Calculated properties

TaTiZnGa (I$\bar{4}$m2, No. 119); DFT-LDA; mean atomic volume 14.8 Å³ per atom
Pt7Ni2 (P-31m), +0.8% biaxial strain in the (11-20) plane; DFT (PBEsol); mean atomic volume 14.3 Å³ per atom
Cd$_{2}$ZnSe$_{3}$ (Cc, No. 9); DFT (PBEsol); mean atomic volume 26.0 Å³ per atom
Bi2Se3 (P21/m); DFT (PBEsol); mean atomic volume 30.4 Å³ per atom [expt.: Bi2Se3 (R-3m): volume 28.38 Å³/atom (diffraction)]